Within r²SCAN, Cu3BrI2 (Imm2) is found to have a polycrystalline transverse sound velocity of 1.605 km s⁻¹ and a θD from elastic constants of 182.1 K.
Within r²SCAN, WPd2Pt (I4/mmm) is found to have a formation energy from the elements of -0.11 eV per atom.
15R-zinc sulfide (#160) (-0.75% uniaxial strain along [0001]) was studied in PET-OMat-S (machine-learned potential), where its strain energy equals 0.427 meV per atom and its uniaxial normal stress (compression negative) equals -0.901 GPa.
Within LDA, Cd2Mg2S2SeTe (#6) is found to have a formation energy from the elements of -0.91 eV per atom.
Al3CdIn4La4Mg4 (#215) was studied in r2SCAN+SOC, where its formation energy from the elements equals -0.34 eV per atom.
Within GGA-PBEsol, GeO5Sc2 (#15) (-1% uniaxial strain along [010]) (remark: without LO-TO splitting) is found to have a highest phonon wavenumber at q = 0 (without LO–TO splitting) of 830 cm^-1.
Within AM05, C4TaTi2V3 (#164) (at 8 GPa) is found to have a net magnetic moment μ of 0.16 μB/atom.
Within GGA-PBEsol, SnMn2SeS2 (C2/m) (remark: not the ground state) is found to have a density of electronic states g(E) within roughly 0.4 eV on either side of the Fermi level of 0.573 states/eV per atom, a spin polarization near the Fermi level of -43.79 % and a largest atomic spin magnetic moment of 2.816 μ_B.
Mg5Lu (P4/mmm) was studied in HSEsol, where its theoretical energy gap equals 0.00 eV.
Ag9Zn2 (#12) was studied in MACE-MPA-0 (machine-learned potential), where its shear modulus (VRH average) equals 23.18 GPa, its VRH Young's modulus equals 63.42 GPa, its VRH Poisson's ratio equals 0.368, its longitudinal sound velocity vl (polycrystalline) equals 3.412 km s⁻¹, its polycrystalline transverse sound velocity equals 1.558 km s⁻¹ and its θD from elastic constants equals 201.7 K.
Within rev-vdW-DF2, Hf3PtSe8 (#1) (-2% biaxial strain in the (001) plane) is found to have an atomic volume of 23.4 Å³/atom.
Within HSE06, CaMg2MnSe4 (#69) is found to have a net magnetic moment μ of 0.00 μB/atom.
Co3Ni3Pt2 (Pmmm) was studied in HSE12s, where its net magnetic moment μ equals 1.25 μB/atom.
Within r²SCAN, ThCr2Si2-type BaCu2S2 is found to have a lattice parameter along the a axis of 3.888 Å, a unit cell dimension c of 12.63 Å, a density ρ of 5.713 g/cc, a mean distance to the closest neighbouring atom of 2.565 Å, a minimum first-shell coordination distance d_min of Ba of 3.269 Å and a maximum distance from Ba to its first-shell neighbors of 3.269 Å. Experimentally, BaCu2S2 (I4/mmm) has a = 3.91 Å.
Within PET-OMat-S (machine-learned potential), GeMg2P4Si (#82) is found to have an elastic tensor component C44 of 47.35 GPa, a VRH Poisson's ratio of 0.289, a longitudinal sound velocity vl (polycrystalline) of 6.528 km s⁻¹, a polycrystalline transverse sound velocity of 3.555 km s⁻¹ and a θD from elastic constants of 422.1 K.
SrPdIn3Ga (Cm) was studied in r²SCAN, where its theoretical energy gap equals 0.00 eV.